Crystal  Space group  Case  Theory  Remark  Valence band maximum below the vacuum level [eV]  observed
Bi2Sb4Se6Te3  -  2D sheet  PBE  -  5.59  -
MgCdS2(11-20)  No. 156  8.1 Å film  r2SCAN+rVV10  -  6.61  -
wurtzite ZnSe(10-10)  -  3.4 Å film  PBE+U  -  5.89  ZnSe (F-43m): ionisation energy 6.82 eV (vacuum-cleaved surface)
SnS2  Fd-3m  (001) surface, 5.3 Å film  PBE  -  5.94  SnS2 (2H polytype, hexagonal layered, P-3m1): ionisation energy 6.44 eV (single crystal, (001) face, 300 K, XPS valence band and secondary electron cut-off)
In2GaAs2Sb(010)  No. 44  19.6 Å film  PBE  -  4.54  -
HgZnS2(11-20)  No. 160  6.0 Å film  HSE06@PBE  -  6.59  -
AlVC2(11-20)  No. 160  8.1 Å film  PBE  -  4.54  -
MoSeTe  No. 8  2D sheet, 1 layer  r2SCAN  doubtful  4.93  -
2H-WS2  No. 194  2D sheet, 2 layers  r2SCAN  -  5.53  WS2 (R3m): ionisation energy 5.74 eV (film, 1 layer)
CaHfO2Te(100)  No. 107  7.6 Å film  PBE  -  2.98  -
zinc-blende SiGe(110)  -  11.9 Å film, hydrogen-capped  PBE0@PBE  -  5.22  -
2H-SiC(11-20)  -  6.2 Å film, hydrogen-capped  PBEsol  -  5.28  -
Zr2SnPtS8  No. 12  2D sheet, 2 layers  PBE0@PBE  -  7.39  -
romarchite (SnO)  -  2D sheet, 4 layers  PBE+D3(BJ)  -  4.20  SnO (P4/nmm): ionisation energy 4.65 eV (film, p-type, measured in air, photoelectron spectroscopy in air)
MgC2(001)  No. 139  8.4 Å film  HSE06@PBE  -  7.69  -
ilmenite-type LiNbO3  R-3  (0001) surface, 14.2 Å film  LDA  -  7.06  -